Simulation summary

| Formula | Space group | Case | Method | Remark | Result | experiment |
|---|---|---|---|---|---|---|
| Ba5V5O14 | P-3m1 | - | PBE+U | - | lattice constant a 5.881 angstrom; unit-cell edge length c 12.13 angstrom | a = 5.78, c = 11.897 Å (powder, Guinier XRD) |
| CsO | Immm | - | optB86b-vdW | - | hole effective mass (harmonic mean over directions) 1.835 mₑ | - |
| RhCo | R-3m | [1-100] axis strained by +2%, remaining dimensions unchanged | PBEsol | - | magnetization M 1.08 μ_B/atom | - |
| AgNiCu2 | P4mm | - | SevenNet-l3i5 (machine-learned potential) | without LO-TO splitting | highest phonon wavenumber at q = 0 (without LO–TO splitting) 240 cm^-1 | - |